Simulation summary

crystal; symmetry; case; theory; remark; result; measured
orthorhombic WMoIrCoCu4; #38; biaxially strained by -0.5% in the (001) plane; PET-OMat-S (machine-learned potential); -; average volume per atom 13.1 Å3/atom; -
zirconium sulfide ZrS2; -; nanosheet; LDA; -; computed electronic band gap 0.92 eV; -
Li2TaNbO6; R-3; -0.8% biaxial strain in the (0001) plane; TPSS; -; hole conductivity effective mass (directional harmonic mean) 1.664 m_0; -
NaScHf2O6; Pmm2; -; PBEsol; doubtful; shortest Hf–neighbor distance in the first coordination shell 1.970 angstrom; -
Pb2CaTa3O9; P4/mmm; -; PBEsol; -; average volume per atom 13.0 Å3/atom; -
Cu3TaSe3S; R3m; +0.5% biaxial strain in the (11-20) plane; PBEsol; -; average volume per atom 21.6 Å3/atom; -
zinc blende ZnO; -; -; PBE+D3(BJ); -; average volume per atom 12.1 Å3/atom; ZnO (P63mc): volume = 11.90 Å³/atom (293 K, diffraction)
monoclinic HfSnTe2Se2; #5; under uniaxial strain of -1.5% in the [100] direction; r²SCAN; -; "length of lattice vector a 8.739 angstrom; unit cell dimension b 11.25 angstrom; cell length c 6.181 angstrom; density 5.400 g/cm^3; mean nearest-neighbor separation 2.599 angstrom; shortest Hf–neighbor distance in the first coordination shell 2.511 angstrom"; -
orthorhombic gadolinium gallium germanide Gd2Ga3Ge4; #64; -; PBE+U; -; "length of lattice vector a 6.172 angstrom; unit cell dimension b 14.81 angstrom; cell length c 8.083 angstrom"; -
monoclinic Ga3AsP2O12; #5; biaxially strained by +0.8% in the (100) plane; PBEsol; -; "lowest optical phonon frequency at Γ (imaginary shown as negative) 46.41 1/cm; ε∞ (isotropic average) 2.873; long-wavelength index of refraction (isotropic average) 1.695"; -
tetragonal ordered PbZr0.5Ti0.5O3; #99; -; HSEsol; -; computed lowest direct bandgap 3.785 eV; -
tetragonal ordered Ge0.5Si2.5N4; #82; -; HSE06@PBE; -; computed electronic band gap 5.06 eV; -